DFT results

HSEsol gives A-type lutetium(III) oxide in P-3m1 a theoretical minimum vertical band gap of 5.500 eV. Measurements on Lu2O3 (Ia-3) find a band gap of 5.5 eV (optical edge). r²SCAN+D4 predicts that a sheet of beta-GaS in P63/mmc (4 layers) has a theoretical minimum vertical band gap of 2.344 eV. As measured, bulk GaS (hexagonal, P63/mmc) has a smallest direct gap of 3.05 eV. HSE06@PBE predicts that orthorhombic ordered InOCl0.5Br0.5 in Pmm2 has a theoretical minimum vertical band gap of 3.264 eV. r2SCAN predicts that orthorhombic copper silver sulfide (100) in Cmcm (7.8 Å slab) has a theoretical minimum vertical band gap of 1.849 eV. Measurements on bulk AgCuS (room-temperature orthorhombic (beta), Cmc21) find a band gap of 1.25 eV (powder, 300 K, diffuse reflectance). LDA predicts that orthorhombic ordered Cd0.25Zn0.75S in Amm2 has a theoretical minimum vertical band gap of 1.903 eV. In the lab, Cd0.25Zn0.75S (alloy, P63mc) shows a band gap of 3.2 eV (film, optical absorption). HSE06+D3(BJ) gives orthorhombic ordered Ga0.2Al0.8Sb (100) in Imm2 (8.7 Å slab) a theoretical minimum vertical band gap of 1.285 eV. In the lab, Ga0.2Al0.8Sb (alloy, F-43m) shows a band gap of 1.49 eV (300 K, cast ingot, p-type 8.6e17 to 2.8e18 cm-3, optical). PBE+D3(BJ) gives monoclinic SnSSe in C2/m a theoretical minimum vertical band gap of 1.004 eV. HSE06 gives 4H-Ge in P63/mmc a theoretical minimum vertical band gap of 0.634 eV.